| Crystal | Symmetry | Case | Method | Remark | Highest zone-center phonon [cm⁻¹] | experimental value |
|---|---|---|---|---|---|---|
| SnPb5S2Te4 | No. 8 | - | PET-OMAD-S (machine-learned potential) | without LO-TO splitting | 175 | - |
| Ca2Rh3Co2B4 | No. 69 | - | SevenNet-0 (machine-learned potential) | without LO-TO splitting | 613 | - |
| MoCo2 | No. 63 | - | MACE-MPA-0 (machine-learned potential) | without LO-TO splitting | 207 | - |
| LaLuScCu3 | No. 139 | - | MACE-MPA-0 (machine-learned potential) | without LO-TO splitting | 175 | - |
| MnNi5 | No. 123 | - | r2SCAN | not the ground state; without LO-TO splitting | 291 | - |
| KNaLiP | No. 160 | - | PET-OMat-S (machine-learned potential) | without LO-TO splitting | 324 | - |
| Pt7Ni2 | No. 162 | at 2.5 GPa | PET-OMat-S (machine-learned potential) | without LO-TO splitting | 208 | - |
| yttrium oxyiodide (YOI) | No. 59 | - | r²SCAN+D3(BJ) | without LO-TO splitting | 506 | - |
| Pd2CuIn | I4/mmm | - | PBEsol | without LO-TO splitting | 208 | - |
| KTlI2 | R3m | +3% uniaxial strain along [11-20] | PBEsol | without LO-TO splitting | 107 | - |
| LaCu2BiO2Se2 | No. 99 | - | PBEsol | without LO-TO splitting | 423 | - |
| NaIn2ClBr2 | No. 139 | - | PBEsol | without LO-TO splitting | 208 | - |
| EuMn2P2 | P-3m1 | - | r2SCAN | doubtful; without LO-TO splitting | 284 | - |
| zinc-blende mercury selenide | No. 216 | - | N12 | without LO-TO splitting | 117 | highest zone-centre phonon 133 cm⁻¹ (90 K, Raman scattering) |
| Ti5Mo3 | No. 25 | - | PET-OMat-S (machine-learned potential) | without LO-TO splitting | 254 | - |
| K2TlAsCl6 | No. 146 | +1.6% biaxial strain in the (11-20) plane, other dimensions held | r2SCAN | without LO-TO splitting | 251 | - |